Ta₂NbN₃ in Imm2, ordered Imm2 structure with 50% unlike-atom pairs by PBEsol => a-axis lattice constant 2.928 angstrom, b lattice parameter 17.21 angstrom, cell length c 5.073 angstrom, mass per unit volume 12.91 g/cm^3, avg. NN distance rNN 2.213 angstrom
Sc2Sn2O7 in Fd-3m by PBEsol => a-axis lattice constant 10.08 angstrom, mass per unit volume 5.693 g/cm^3, avg. NN distance rNN 2.075 angstrom, shortest center-to-vertex distance in the O coordination polyhedron 2.034 angstrom, longest O bond length in the first coordination shell 2.183 angstrom
Li₃Ag₂F₅ in Immm, under biaxial strain of -0.8% in the (001) plane by PBEsol => a-axis lattice constant 2.850 angstrom, b lattice parameter 4.363 angstrom, cell length c 16.67 angstrom, mass per unit volume 5.313 g/cm^3, avg. NN distance rNN 2.035 angstrom, shortest center-to-vertex distance in the Ag coordination polyhedron 2.293 angstrom
halite (NaCl), external pressure of 1 GPa by r2SCAN => a-axis lattice constant 5.525 angstrom, mass per unit volume 2.302 g/cm^3, avg. NN distance rNN 2.762 angstrom, shortest center-to-vertex distance in the Na coordination polyhedron 2.762 angstrom, longest Na bond length in the first coordination shell 2.762 angstrom, relative change in volume ΔV/V0 -3.245 %; vs expt.: NaCl (Fm-3m) at ambient pressure: a = 5.641 Å (single crystal, from 2d spacing of (200) planes); NaCl (halite, Fm-3m) at ambient pressure: density 2.16 g/cm³ (298 K)
L12 ScAl₃ in Pm-3m by PBEsol => a-axis lattice constant 4.074 angstrom, mass per unit volume 3.093 g/cm^3, avg. NN distance rNN 2.880 angstrom; vs expt.: a = 4.106 Å (L12), density 3.032 g/cm³ (X-ray density)
SiGe₅N₈ in Pm by PBEsol => a-axis lattice constant 7.973 angstrom, b lattice parameter 3.054 angstrom, cell length c 7.988 angstrom, mass per unit volume 4.955 g/cm^3, avg. NN distance rNN 1.807 angstrom, conventional unit cell angle β 119.9 °
SrTmCrO₄ in P2₁/c by PBE+U => a-axis lattice constant 8.493 angstrom, b lattice parameter 5.694 angstrom, cell length c 7.820 angstrom, conventional unit cell angle β 103.7 °
InAlP2 in P3m1 by PBE => a-axis lattice constant 4.038 angstrom, cell length c 6.653 angstrom, mass per unit volume 3.601 g/cm^3, avg. NN distance rNN 2.432 angstrom
LaPdInO4 in I4mm, at 8 GPa by PBE => a-axis lattice constant 3.945 angstrom, cell length c 11.77 angstrom, mass per unit volume 7.689 g/cm^3, avg. NN distance rNN 2.142 angstrom, shortest center-to-vertex distance in the In coordination polyhedron 2.213 angstrom, longest In bond length in the first coordination shell 2.213 angstrom
GaAlN₂ in Pmn2₁, uniaxial strain ε = +1.2% along [100] by PBE => a-axis lattice constant 3.210 angstrom, b lattice parameter 5.475 angstrom, cell length c 5.126 angstrom, mass per unit volume 4.598 g/cm^3, avg. NN distance rNN 1.919 angstrom, shortest center-to-vertex distance in the Al coordination polyhedron 1.897 angstrom
YVO2Se2 in P-4m2, at 1.5 GPa by PBE => a-axis lattice constant 3.630 angstrom, cell length c 8.879 angstrom, mass per unit volume 4.681 g/cm^3, avg. NN distance rNN 2.234 angstrom, shortest center-to-vertex distance in the O coordination polyhedron 2.139 angstrom, longest O bond length in the first coordination shell 2.139 angstrom
PtNiSi in F-43m by PBEsol => a-axis lattice constant 5.554 angstrom, mass per unit volume 10.93 g/cm^3, avg. NN distance rNN 2.405 angstrom
EuOs₄Sb₁₂ in Im-3, uniaxial strain ε = +3% along [111] by PBE => a-axis lattice constant 9.471 angstrom, mass per unit volume 9.290 g/cm^3, avg. NN distance rNN 2.707 angstrom, shortest center-to-vertex distance in the Sb coordination polyhedron 2.655 angstrom, longest Sb bond length in the first coordination shell 3.039 angstrom, average transverse strain -0.920 %; vs expt.: unstrained EuOs4Sb12 (filled skutterudite, Im-3): a = 9.319 Å
tetragonal SrTiO3 in I4/mcm by PBEsol => a-axis lattice constant 5.496 angstrom, cell length c 7.816 angstrom, mass per unit volume 5.162 g/cm^3, avg. NN distance rNN 2.088 angstrom; vs expt.: a = 5.507, c = 7.796 Å (50 K); SrTiO3 (perovskite, Pm-3m): density 5.12 g/cm³ (from unit-cell volume)
ZrSiC₂ in P3m1 by PBE => a-axis lattice constant 3.326 angstrom, cell length c 11.24 angstrom, mass per unit volume 4.419 g/cm^3, avg. NN distance rNN 2.000 angstrom
Ta₅W₂C₇ in R-3m, external pressure of 5 GPa by r2SCAN => a-axis lattice constant 3.122 angstrom, cell length c 53.48 angstrom, mass per unit volume 14.97 g/cm^3, avg. NN distance rNN 2.195 angstrom, shortest center-to-vertex distance in the C coordination polyhedron 2.153 angstrom, longest C bond length in the first coordination shell 2.229 angstrom
Cs2RbCrF6 in Fm-3m by PBE+U => a-axis lattice constant 9.355 angstrom
ScCuCr₂S₄ in P4/mmm by r2SCAN => a-axis lattice constant 4.471 angstrom, cell length c 6.671 angstrom, mass per unit volume 4.244 g/cm^3, avg. NN distance rNN 2.335 angstrom, shortest center-to-vertex distance in the S coordination polyhedron 2.346 angstrom, longest S bond length in the first coordination shell 2.346 angstrom
InGaAlP₃ in P3m1, under biaxial strain of +0.75% in the (11-20) plane by PBEsol => a-axis lattice constant 3.972 angstrom, cell length c 19.56 angstrom, mass per unit volume 3.808 g/cm^3, avg. NN distance rNN 2.393 angstrom, shortest center-to-vertex distance in the Ga coordination polyhedron 2.357 angstrom, longest Ga bond length in the first coordination shell 2.416 angstrom
Zr₂TiN₃ in C2/m by PBE => a-axis lattice constant 16.49 angstrom, b lattice parameter 3.179 angstrom, cell length c 5.498 angstrom, mass per unit volume 6.651 g/cm^3, avg. NN distance rNN 2.214 angstrom, conventional unit cell angle β 109.3 °
Ga2Al2SnO8 in C2/m, -1% biaxial strain in the (001) plane by PBEsol => a-axis lattice constant 11.76 angstrom, b lattice parameter 3.009 angstrom, cell length c 9.553 angstrom, mass per unit volume 5.173 g/cm^3, avg. NN distance rNN 1.865 angstrom, shortest center-to-vertex distance in the Al coordination polyhedron 1.853 angstrom
GeSi₂ in Imma by PBEsol => a-axis lattice constant 3.892 angstrom, b lattice parameter 3.895 angstrom, cell length c 16.52 angstrom, mass per unit volume 3.417 g/cm^3, avg. NN distance rNN 2.372 angstrom
Ti₃MoN₂ in Imm2, uniaxial strain ε = +1.5% along [001] by r2SCAN => a-axis lattice constant 4.141 angstrom, b lattice parameter 4.177 angstrom, cell length c 8.724 angstrom, mass per unit volume 5.888 g/cm^3, avg. NN distance rNN 2.040 angstrom, shortest center-to-vertex distance in the N coordination polyhedron 1.997 angstrom
Ga₃AlN₄ in P3m1, external pressure of 20 GPa by PBEsol => a-axis lattice constant 3.074 angstrom, cell length c 9.985 angstrom, mass per unit volume 5.937 g/cm^3, avg. NN distance rNN 1.870 angstrom, shortest center-to-vertex distance in the Al coordination polyhedron 1.843 angstrom, longest Al bond length in the first coordination shell 1.859 angstrom
WRuO4 in Cmmm by PBEsol => a-axis lattice constant 6.757 angstrom, b lattice parameter 6.831 angstrom, cell length c 2.779 angstrom, mass per unit volume 9.033 g/cm^3, avg. NN distance rNN 1.956 angstrom, shortest center-to-vertex distance in the Ru coordination polyhedron 1.989 angstrom
K₂AgF₄ in I4/mmm, under biaxial strain of +1.5% in the (110) plane by r2SCAN => a-axis lattice constant 4.248 angstrom, cell length c 13.65 angstrom, mass per unit volume 3.534 g/cm^3, avg. NN distance rNN 2.292 angstrom, shortest center-to-vertex distance in the F coordination polyhedron 2.124 angstrom, longest F bond length in the first coordination shell 2.261 angstrom
PtNi3Ti2Si2 in Pm, +1.2% uniaxial strain along [001] by PBE => a-axis lattice constant 4.720 angstrom, b lattice parameter 4.049 angstrom, cell length c 5.572 angstrom, mass per unit volume 8.208 g/cm^3, avg. NN distance rNN 2.446 angstrom, shortest center-to-vertex distance in the Pt coordination polyhedron 2.441 angstrom
WMo₂ReS₈ in Pmm2 by PBE+D3(BJ) => a-axis lattice constant 3.137 angstrom, b lattice parameter 12.07 angstrom, cell length c 5.457 angstrom, mass per unit volume 6.579 g/cm^3, avg. NN distance rNN 2.394 angstrom, shortest center-to-vertex distance in the W coordination polyhedron 2.400 angstrom
TiBiFe₂O₆ in R3, uniaxial strain ε = -0.8% along [0001] by PBEsol => a-axis lattice constant 5.280 angstrom, cell length c 13.94 angstrom, mass per unit volume 6.872 g/cm^3, avg. NN distance rNN 1.985 angstrom, shortest center-to-vertex distance in the Fe coordination polyhedron 1.951 angstrom, longest Fe bond length in the first coordination shell 2.149 angstrom
Li₂TaNbO₆ in P4/m, external pressure of 6 GPa by PBE => a-axis lattice constant 5.341 angstrom, cell length c 3.907 angstrom, mass per unit volume 5.718 g/cm^3, avg. NN distance rNN 2.041 angstrom, shortest center-to-vertex distance in the Li coordination polyhedron 2.347 angstrom, longest Li bond length in the first coordination shell 2.347 angstrom
HfZr₂O₆ in I4/mmm, external pressure of 3 GPa by PBE => a-axis lattice constant 3.597 angstrom, cell length c 15.26 angstrom, mass per unit volume 7.688 g/cm^3, avg. NN distance rNN 2.200 angstrom, shortest center-to-vertex distance in the O coordination polyhedron 2.196 angstrom, longest O bond length in the first coordination shell 2.207 angstrom
MgZnSe₂ in P3m1, uniaxial strain ε = -1% along [1-100] by PBE => a-axis lattice constant 4.120 angstrom, cell length c 6.800 angstrom, mass per unit volume 4.084 g/cm^3, avg. NN distance rNN 2.508 angstrom, shortest center-to-vertex distance in the Se coordination polyhedron 2.485 angstrom, longest Se bond length in the first coordination shell 2.607 angstrom